Calculated properties

PET-OMat-S (machine-learned potential) run on BaEuHf2O6 (P4/mmm) finished: mean atomic volume = 14.5 A^3/atom
PET-OMat-S (machine-learned potential) run on hcp Ag (P63/mmc) finished: mean atomic volume = 17.8 A^3/atom [lab value: volume 17.81 Å³/atom (diffraction)]
GGA-PBEsol run on HgMgSeTe (P4/mmm) finished: mean atomic volume = 24.4 A^3/atom
GGA-PBEsol run on Sb2S2Te (I4/mmm) finished: mean atomic volume = 24.6 A^3/atom
DFT-LDA run on Cs2MgH2F2 (I4/mmm), -3% uniaxial strain parallel to [001] finished: mean atomic volume = 17.3 A^3/atom
PET-MAD-S 1.6 (machine-learned potential) run on CsMgF3 (caesium magnesium fluoride) (Pm-3m), +0.8% biaxial strain parallel to (001) finished: mean atomic volume = 14.9 A^3/atom
DFT-LDA run on Ga2AsBi (P-4m2), at 1 GPa finished: mean atomic volume = 21.5 A^3/atom
GGA-PBEsol run on Ce2YScO6 (P3m1), at 2 GPa finished: mean atomic volume = 13.3 A^3/atom
GGA-PBE run on MgCd3Zn4O8 (P3m1) finished: mean atomic volume = 14.0 A^3/atom
MS2 run on CaAl2Si2-type BaCd2As2 (P-3m1) finished: mean atomic volume = 27.1 A^3/atom
GGA-PBE run on La2CrAlO6 (R-3) finished: mean atomic volume = 11.6 A^3/atom
MACE-MPA-0 (machine-learned potential) run on RbLaIrO4 (I4mm), +2% biaxial strain parallel to (100) finished: mean atomic volume = 15.0 A^3/atom
PET-OMAD-S (machine-learned potential) run on IrSi2 (Fm-3m), +2.4% uniaxial strain parallel to [001] finished: mean atomic volume = 15.3 A^3/atom
GGA-PBEsol run on tetragonal tungstia (P4/nmm) finished: mean atomic volume = 13.7 A^3/atom [lab value: volume 13.83 Å³/atom (diffraction)]
GGA-PBE run on Fe2Co4InAl (R-3m) finished: mean atomic volume = 12.5 A^3/atom
GGA-PBEsol run on Y2ScInN4 (Cm), +2% biaxial strain in the (001) plane finished: mean atomic volume = 13.4 A^3/atom
GGA-PBE run on WMo4 (R-3m) finished: mean atomic volume = 16.4 A^3/atom
r2SCAN+D3(BJ) run on AlB7N8 (Cm), at 2 GPa finished: mean atomic volume = 9.0 A^3/atom
GGA-PBE run on CoPdGeSi (Pmm2) finished: mean atomic volume = 13.7 A^3/atom
PET-OMAD-S (machine-learned potential) run on WC-type molybdenum mononitride (P-6m2) finished: mean atomic volume = 9.9 A^3/atom [lab value: MoN (P63mc): volume 10.01 Å³/atom (diffraction)]
PET-OMAD-S (machine-learned potential) run on Ge3Si3N8 (R3) finished: mean atomic volume = 10.4 A^3/atom
MACE-MPA-0 (machine-learned potential) run on Hg2SSe (P-4m2) finished: mean atomic volume = 29.1 A^3/atom
PET-MAD-S 1.6+D3(BJ) (machine-learned potential) run on GaYSb2 (P3m1) finished: mean atomic volume = 34.7 A^3/atom
MACE-MPA-0 (machine-learned potential) run on Hg2SeTe (R3m), at 6 GPa finished: mean atomic volume = 30.1 A^3/atom
GGA-PBEsol run on 2H-copper aluminum dioxide (P6_3/mmc), +2.4% biaxial strain parallel to (0001) finished: mean atomic volume = 10.3 A^3/atom [lab value: unstrained CuAlO2 (P63/mmc): volume 9.99 Å³/atom (diffraction)]
GGA-PBEsol run on Be2ZnF6 (C222) finished: mean atomic volume = 15.0 A^3/atom
GGA-PBEsol run on NiAgIn (P3m1) finished: mean atomic volume = 15.6 A^3/atom
GGA-PBE run on Si2GeSn (P3m1), -1% biaxial strain in the (0001) plane finished: mean atomic volume = 24.5 A^3/atom
PET-MAD-S 1.6 (machine-learned potential) run on SrCaF4 (P4/mmm) finished: mean atomic volume = 14.8 A^3/atom
MEAM (force field) run on one-dimensional long-period superstructure PdCu3 (P4/mmm), at 3 GPa finished: mean atomic volume = 11.8 A^3/atom [lab value: PdCu3 (P4mm) at ambient pressure: volume 12.61 Å³/atom (diffraction)]
GGA-PBEsol run on In6AlP3Sb4 (Cm), at 0.5 GPa finished: mean atomic volume = 29.4 A^3/atom
GGA-PBE run on Sr2SnTiO6 (P4mm) finished: mean atomic volume = 13.2 A^3/atom